Simulation summary

Calculations on LaIr(10-10) surface (space group P6_3/mmc, No. 194) (slab thickness = 3.8 Å) with DFT-r2SCAN yield a γ_surf of 1.12 J m-2.
Calculations on Cd5HgS3TeSe2 (space group Cm, No. 8) with DFT-HSE06 yield a computed bandgap of 1.11 eV.
Calculations on the neutral point defect Vac(Pt) in TiMn2Pt (space group P4/mmm, No. 123) (32-atom supercell) with DFT-r2SCAN yield a D(E) averaged from about 0.4 eV below to about 0.4 eV above E_F of 0.863 states/eV per atom, a near-E_F spin polarization of 7.42 %, a total magnetization of the cell of 1.589 μB and a largest on-site spin moment of 3.889 μB.
With DFT (LDA), we obtain for Y2PTe (space group R-3m, No. 166) a D(E) averaged from about 0.4 eV below to about 0.4 eV above E_F of 0.363 states/eV per atom.
With r2SCAN+SOC, we obtain for the point defect Mo(Ru) in SrRuIrSi2 (space group I-4m2, No. 119) (1 in every 5 substituted) a ΔE_sub of 1.58 eV.
Calculations on the point defect Be(Fe) in L12 Fe3Ga (Be doping level: 4.17%) with DFT-PBEsol yield a D(E) averaged from about 0.4 eV below to about 0.4 eV above E_F of 0.656 states/eV per atom, a near-E_F spin polarization of -26.87 %, a total magnetization of the cell of 51.54 μB and a largest on-site spin moment of 2.367 μB.
Calculations on NaLiSeO4 (space group I-4, No. 82) with TASK yield an electron band mass of 1.06 m_0.
With HSE06+D3(BJ), we obtain for a 2D form of Ga6Se5S (space group Cm, No. 8) (1L) (remark: doubtful) an electron band mass of 0.21 m_0.
In experiments on Ga2Te5 (I4/m), the smallest direct gap is 1.36 eV (film, optical absorption corrected for scattering). Calculations on a 2D form of Ga2Te5 (space group Cmc2_1, No. 36) (number of layers: 2) with rVV10 yield a computed minimum direct energy gap of 0.674 eV.
With DFT-PBEsol, we obtain for the point defect Mo(Fe) in LiLa2FeO6 (space group R-3, No. 148) (1 in every 4 substituted) (remark: not the ground state) a ΔE_sub of -3.38 eV.
With DFT-PBEsol, we obtain for PbCdSn2Se2S2 (space group C2/m, No. 12) (remark: doubtful: the gap is so narrow that the bands may be inverted) a harmonic mean of the directional hole effective masses of 0.230 m_0.
Calculations on Li4Si2TeSe4S (space group Cm, No. 8) with DFT-r2SCAN yield an electron band mass of 0.62 m_0.
With DFT-r2SCAN, we obtain for the neutral point defect Vac(Ti) in LaTi2Zn9 (space group C2/m, No. 12) (36-atom supercell) a D(E) averaged from about 0.4 eV below to about 0.4 eV above E_F of 0.416 states/eV per atom, a near-E_F spin polarization of -3.22 %, a total magnetization of the cell of 6.846 μB and a largest on-site spin moment of 1.145 μB.
With EAM (force field), we obtain for TiPd5Cu2 (space group I4/mmm) a bulk elastic modulus of 147 GPa.
Calculations on the point defect Co(Al) in MoAl12 (space group Im-3, No. 204) (Co doping level: 4.17%) with DFT (LDA) yield a D(E) averaged from about 0.4 eV below to about 0.4 eV above E_F of 0.486 states/eV per atom.
With EV93, we obtain for the point defect Sb(Zn) in Sr2ZnO2I2 (space group C2/m, No. 12) (1 in every 6 substituted) a total magnetization of the cell of 1.009 μB and a largest on-site spin moment of 0.283 μB.
Calculations on Hg substituting for Li in LiUO3 (space group R3c) (1 in 8) with DFT-PBEsol yield a lattice parameter along the a axis of 5.440 Å, a c of 15.12 Å, an avg. dopant–NN distance (3 neighbors) of 2.544 Å and a change in cell volume per atom of 2.691 %.
Calculations on CsBi2F7(100) surface (space group Cmmm, No. 65) (slab thickness = 10.9 Å) with DFT-HSE06 yield an E_vac − E_VBM of 7.28 eV.
Calculations on the (110) surface of Ti5Ru3 (space group P4/mmm) (10.8 Å film) with SOGGA yield a D(E) averaged from about 0.2 eV below to about 0.2 eV above E_F of 0.748 states/eV per atom.
Calculations on LaIrSb(10-10) surface (space group P-62m, No. 189) (slab thickness = 12.9 Å) with optB88-vdW yield a computed bandgap of 0.00 eV.
Calculations on the point defect Cl(P) (site 1 of 5) in BeP2 (space group C2/c, No. 15) (1 in every 48 substituted) with DFT-r2SCAN yield a ΔE_sub of 1.43 eV.
With DFT-HSE06, we obtain for Pd2CuIn(100) surface (space group I4/mmm, No. 139) (slab thickness = 4.1 Å) (remark: doubtful) an E_vac − E_F of 4.61 eV.
With HISS, we obtain for the point defect Ti(Mo) in β-MoB2 (space group R-3m, No. 166) (1 in every 8 substituted) a D(E) averaged from about 0.4 eV below to about 0.4 eV above E_F of 0.217 states/eV per atom.
With HSE03, we obtain for Ta4MoCr(110) surface (space group P4/mmm, No. 123) (slab thickness = 4.5 Å) (remark: doubtful: it includes the strain energy of another functional's geometry) a γ_surf of 2.82 J m-2.
Calculations on the (101) surface of Ta5Fe (space group P4/mmm) (12.1 Å film) with DFT-r2SCAN yield a γ_surf of 2.90 J m-2.
Calculations on the neutral point defect Vac(Ti) in Ti2TaMo6 (space group C2/m, No. 12) (27-atom supercell) with DFT-r2SCAN yield an average nearest-neighbor outward relaxation at the defect site of -0.019 Å and a maximum change in position of a host atom of 0.168 Å.
Calculations on the (100) surface of Ti5In2Bi (space group I4/mmm) (4.2 Å film) with DFT-PBEsol yield a D(E) averaged from about 0.2 eV below to about 0.2 eV above E_F of 1.218 states/eV per atom.
With DFT-PBEsol, we obtain for Ti2CoZn(110) surface (space group P4/mmm, No. 123) (slab thickness = 8.5 Å) a D(E) averaged from about 0.2 eV below to about 0.2 eV above E_F of 1.044 states/eV per atom, a near-E_F spin polarization of 20.36 % and a largest on-site spin moment of 0.778 μB.
Calculations on Sb2Te5 (space group C2/m) with SevenNet-l3i5+D3(BJ) (machine-learned potential) yield a bulk elastic modulus of 28 GPa.
With DFT-PBEsol, we obtain for a (100)-cut slab of RhNi3 (~8 Å slab cut parallel to {0001} of the hexagonal parent structure, with Fe occupying the outermost Ni sites) a mean nearest-neighbor separation of 2.489 Å, a thickness d from the bottommost to the topmost atom of 6.183 Å and a nearest-neighbour distance from a substitution site to the rest of the slab of 2.492 Å.
Calculations on Mn4NiAuN2 (space group P-6m2) with SevenNet-0 (machine-learned potential) yield a lowest optical phonon frequency at Γ (imaginary shown as negative) of 45.76 cm^-1.
With DFT-HSE06, we obtain for Ba2Ag3Al4Sn (space group C222, No. 21) a D(E) averaged from about 0.4 eV below to about 0.4 eV above E_F of 0.448 states/eV per atom.